{"compound": "rhombohedral BaNiSe₂O₈", "space_group": "R3̄", "method": "GGA-PBEsol", "volume per atom [Å^3/atom]": 13}
{"compound": "tetragonal WC", "space_group": "P4/nmm", "system": "+0.75% biaxial strain parallel to (100)", "method": "r²SCAN", "volume per atom [Å^3/atom]": 11, "experimental value": "unstrained WC (P-6m2): volume = 10.38 Å³/atom (diffraction)"}
{"compound": "tetragonal NaAlS₂", "space_group": "I4̄2d", "method": "PET-OMat-S (machine-learned potential)", "volume per atom [Å^3/atom]": 23}
{"compound": "RaSrSTe", "space_group": "P2/m", "system": "Pm order with 67% unlike pairs", "method": "r²SCAN", "volume per atom [Å^3/atom]": 37}